DFT results

P (space group P2/m); DFT-r2SCAN (remark: doubtful: the gap is so narrow that the bands may be crossed or inverted); calculated minimum direct band gap 0.321 eV [experimental value: P (black phosphorus, Cmce): band gap 0.3 eV (direct)]
BiCsF6Rb2 (space group R3), -1% equibiaxial strain in (0001); DFT-HSE06; calculated minimum direct band gap 6.256 eV; strain energy 0.666 meV atom⁻¹; mean biaxial stress (tension positive) -0.437 GPa
Y2SSe2 (space group R-3m), on the lattice of Bi2SSe2; r2SCAN+D3(BJ); calculated minimum direct band gap 2.546 eV
MoSe8TiW2 (space group P3m1); DFT-HSE06 (remark: doubtful: the gap is so narrow that the bands may be crossed or inverted); calculated minimum direct band gap 1.294 eV
Li2PtO3 (space group C2/m); DFT-HSE06; calculated minimum direct band gap 3.808 eV [experimental value: band gap 2.3 eV (UV-visible reflectance)]
AlIn3N4 (space group P-43m), +1% equibiaxial strain in (001); DFT-HSE06; calculated minimum direct band gap 1.483 eV
magnesium selenide (MgSe) (space group P42/mnm), +1.6% equibiaxial strain in (100); DFT-HSE06; calculated minimum direct band gap 3.516 eV [experimental value: unstrained MgSe (zincblende, F-43m): band gap 4.0 eV]
tetragonal lanthanum niobate; evGW@r2SCAN; calculated minimum direct band gap 7.041 eV [experimental value: LaNbO4 (monoclinic fergusonite, C2/c): band gap 4.35 eV (powder, UV-vis diffuse reflectance)]